Computed values

wurtzite ZnO, +2.4% (0001) biaxial strain | PBEsol | unit-cell parameter a: 3.315 Å | unit-cell edge length c: 5.094 Å | crystallographic density Dx: 5.574 g/cm3 | nearest-neighbor distance averaged over all atoms: 1.992 Å | shortest O–neighbor distance in the first coordination shell: 1.992 Å | maximum distance from O to its first-shell neighbors: 1.996 Å [experiment: unstrained ZnO (wurtzite, P63mc): a = 3.249, c = 5.207 Å (300 K); unstrained ZnO (zincite, P63mc): density 5.61 g/cm³]
beta-W-type Nb3In | r2SCAN | unit-cell parameter a: 5.307 Å | crystallographic density Dx: 8.742 g/cm3 | nearest-neighbor distance averaged over all atoms: 2.732 Å [experiment: a = 5.303 Å (A15)]
B2 ScCu (space group Pm-3m, no. 221) | PBEsol | unit-cell parameter a: 3.209 Å | crystallographic density Dx: 5.455 g/cm3 | nearest-neighbor distance averaged over all atoms: 2.779 Å [experiment: a = 3.257 Å (experimental lattice constant quoted from earlier work)]
zinc-blende BP (space group F-43m, no. 216) | PBEsol | unit-cell parameter a: 4.521 Å | crystallographic density Dx: 3.003 g/cm3 | nearest-neighbor distance averaged over all atoms: 1.958 Å | shortest B–neighbor distance in the first coordination shell: 1.958 Å | maximum distance from B to its first-shell neighbors: 1.958 Å [experiment: a = 4.538 Å, density 2.97 g/cm³ (sphalerite, theoretical (X-ray) density)]
BN (space group Fmm2), +0.5% biaxial strain in the (010) plane | rev-vdW-DF2 | unit-cell parameter a: 2.527 Å | b: 6.600 Å | unit-cell edge length c: 4.369 Å | crystallographic density Dx: 2.262 g/cm3 | nearest-neighbor distance averaged over all atoms: 1.457 Å | shortest N–neighbor distance in the first coordination shell: 1.457 Å [experiment: unstrained BN (zincblende, F-43m): density 3.49 g/cm³ (ceramic, sintered compact)]
diamond cubic Sn, uniaxial strain ∥ [111]: -1% | PBEsol | unit-cell parameter a: 6.531 Å | crystallographic density Dx: 5.662 g/cm3 | nearest-neighbor distance averaged over all atoms: 2.822 Å | shortest Sn–neighbor distance in the first coordination shell: 2.822 Å | maximum distance from Sn to its first-shell neighbors: 2.830 Å | strain averaged over the two transverse directions: 0.269 % [experiment: unstrained Sn (Fd-3m): a = 6.483 Å (90 K); unstrained Sn (α (gray), Fd-3m): density 5.77 g/cm³ (293 K)]
Ca2PI (space group R-3m) | PBEsol | unit-cell parameter a: 4.248 Å | unit-cell edge length c: 21.99 Å | crystallographic density Dx: 3.451 g/cm3 | nearest-neighbor distance averaged over all atoms: 2.953 Å [experiment: a = 4.31, c = 22.19 Å (diffraction)]
wurtzite CdS (space group P63mc, no. 186) | PBEsol | unit-cell parameter a: 4.130 Å | unit-cell edge length c: 6.721 Å | crystallographic density Dx: 4.833 g/cm3 | nearest-neighbor distance averaged over all atoms: 2.525 Å [experiment: a = 4.135, c = 6.712 Å (wurtzite, 298 K, X-ray diffraction), density 4.8 g/cm³ (greenockite, specific gravity of mineral)]
tetragonal B2NAs (space group P-4m2, no. 115), at p = 9 GPa | r2SCAN | unit-cell parameter a: 2.949 Å | unit-cell edge length c: 4.230 Å | crystallographic density Dx: 4.992 g/cm3 | nearest-neighbor distance averaged over all atoms: 1.758 Å | shortest N–neighbor distance in the first coordination shell: 1.692 Å | maximum distance from N to its first-shell neighbors: 1.692 Å
rock-salt BaSe (space group Fm-3m, no. 225) | PBEsol | unit-cell parameter a: 6.559 Å | crystallographic density Dx: 5.092 g/cm3 | nearest-neighbor distance averaged over all atoms: 3.279 Å | mean Se–neighbor distance (6 nearest neighbors): 3.279 Å [experiment: a = 6.6 Å (cubic, 298 K), density 5.02 g/cm³ (cubic, 298 K)]
β-NaN3 | r2SCAN | unit-cell parameter a: 3.588 Å | unit-cell edge length c: 15.27 Å | crystallographic density Dx: 1.902 g/cm3 | nearest-neighbor distance averaged over all atoms: 1.505 Å | shortest Na–neighbor distance in the first coordination shell: 2.481 Å | maximum distance from Na to its first-shell neighbors: 2.481 Å [experiment: a = 3.646, c = 15.223 Å (diffraction), density 1.846 g/cm³ (hexagonal, 293 K)]
rhombohedral Al4C3 (space group R-3m, no. 166) | PBEsol | unit-cell parameter a: 3.338 Å | unit-cell edge length c: 24.99 Å | crystallographic density Dx: 2.974 g/cm3 | nearest-neighbor distance averaged over all atoms: 1.967 Å | shortest Al–neighbor distance in the first coordination shell: 1.921 Å | maximum distance from Al to its first-shell neighbors: 2.169 Å [experiment: a = 3.33, c = 24.94 Å (D71), density 3 g/cm³ (X-ray density, X-ray diffraction)]
CuAl2-type AgIn2 | PBEsol | unit-cell parameter a: 6.827 Å | unit-cell edge length c: 5.600 Å | crystallographic density Dx: 8.588 g/cm3 | nearest-neighbor distance averaged over all atoms: 2.892 Å | shortest Ag–neighbor distance in the first coordination shell: 2.800 Å | maximum distance from Ag to its first-shell neighbors: 2.937 Å [experiment: a = 6.883, c = 5.615 Å (CuAl2 type)]
B1 PbTe | PBEsol | unit-cell parameter a: 6.442 Å | crystallographic density Dx: 8.317 g/cm3 | nearest-neighbor distance averaged over all atoms: 3.221 Å [experiment: a = 6.45 Å (single crystal, single-crystal X-ray diffraction), density 8.16 g/cm³ (altaite, 293 K)]
trigonal InAlN2 (space group P3m1, no. 156), -1.6% (0001) biaxial strain | PBEsol | unit-cell parameter a: 3.254 Å | unit-cell edge length c: 5.504 Å | crystallographic density Dx: 5.587 g/cm3 | nearest-neighbor distance averaged over all atoms: 1.943 Å | shortest In–neighbor distance in the first coordination shell: 2.086 Å | maximum distance from In to its first-shell neighbors: 2.170 Å
face-centered cubic Pb, at p = 2 GPa | PBEsol | unit-cell parameter a: 4.873 Å | crystallographic density Dx: 11.89 g/cm3 | nearest-neighbor distance averaged over all atoms: 3.446 Å | shortest Pb–neighbor distance in the first coordination shell: 3.446 Å | maximum distance from Pb to its first-shell neighbors: 3.446 Å | relative change in volume ΔV/V0: -3.732 % [experiment: Pb (Fm-3m) at ambient pressure: density 11.3 g/cm³ (300 K); Pb (cF4, Fm-3m) at ambient pressure: a = 4.95 Å (298 K)]
tetragonal Al3P2Sb (space group I-4m2, no. 119), +1.6% (001) biaxial strain | PBEsol | unit-cell parameter a: 4.098 Å | unit-cell edge length c: 16.75 Å | crystallographic density Dx: 3.124 g/cm3 | nearest-neighbor distance averaged over all atoms: 2.449 Å | shortest Sb–neighbor distance in the first coordination shell: 2.616 Å | maximum distance from Sb to its first-shell neighbors: 2.616 Å
cristobalite-type BPO4 (space group I-4, no. 82), at p = 4 GPa | PBEsol | unit-cell parameter a: 4.238 Å | unit-cell edge length c: 6.651 Å | crystallographic density Dx: 2.941 g/cm3 | nearest-neighbor distance averaged over all atoms: 1.474 Å | shortest O–neighbor distance in the first coordination shell: 1.461 Å | maximum distance from O to its first-shell neighbors: 1.538 Å [experiment: BPO4 (high-cristobalite type, I-4) at ambient pressure: density 2.76 g/cm³ (flotation); BPO4 (tetragonal, I-4): a = 4.338, c = 6.651 Å (hydrothermally grown)]
tetragonal TiSiC2 (space group P-4m2, no. 115), -0.8% (110) biaxial strain | PBEsol | unit-cell parameter a: 3.182 Å | unit-cell edge length c: 4.570 Å | crystallographic density Dx: 3.588 g/cm3 | nearest-neighbor distance averaged over all atoms: 1.933 Å | shortest C–neighbor distance in the first coordination shell: 1.906 Å | maximum distance from C to its first-shell neighbors: 2.014 Å
rhombohedral RbO3Cl (space group R3m, no. 160) | r2SCAN | unit-cell parameter a: 6.066 Å | unit-cell edge length c: 8.058 Å | crystallographic density Dx: 3.277 g/cm3 | nearest-neighbor distance averaged over all atoms: 1.805 Å [experiment: a = 6.09, c = 8.13 Å (G0_7 type), density 3.184 g/cm³ (293 K)]
zinc-blende ZnSe (space group F-43m), at 1 GPa | PBEsol | unit-cell parameter a: 5.603 Å | crystallographic density Dx: 5.452 g/cm3 | nearest-neighbor distance averaged over all atoms: 2.426 Å | shortest Zn–neighbor distance in the first coordination shell: 2.426 Å | maximum distance from Zn to its first-shell neighbors: 2.426 Å | relative change in volume ΔV/V0: -1.446 % [experiment: ZnSe (F-43m) at ambient pressure: density 5.26 g/cm³ (theoretical density); ZnSe (zincblende, F-43m) at ambient pressure: a = 5.67 Å (300 K)]
rock-salt MgS (space group Fm-3m, no. 225) | r2SCAN | unit-cell parameter a: 5.193 Å | crystallographic density Dx: 2.674 g/cm3 | nearest-neighbor distance averaged over all atoms: 2.596 Å | mean Mg–neighbor distance (6 nearest neighbors): 2.596 Å [experiment: a = 5.202 Å (NaCl type, 298 K), density 2.68 g/cm³ (cubic, theoretical density)]
hcp Re, at p = 5 GPa | PBEsol | unit-cell parameter a: 2.740 Å | unit-cell edge length c: 4.424 Å | crystallographic density Dx: 21.51 g/cm3 | nearest-neighbor distance averaged over all atoms: 2.719 Å | shortest Re–neighbor distance in the first coordination shell: 2.719 Å | maximum distance from Re to its first-shell neighbors: 2.740 Å [experiment: Re (hexagonal, P63/mmc) at ambient pressure: a = 2.758 Å, density 21 g/cm³ (293.15 K)]
sphalerite (ZnS) | PBEsol | unit-cell parameter a: 5.359 Å | crystallographic density Dx: 4.206 g/cm3 | nearest-neighbor distance averaged over all atoms: 2.320 Å [experiment: a = 5.41 Å (quoted from Landolt-Börnstein), density 4.102 g/cm³ (β, cubic)]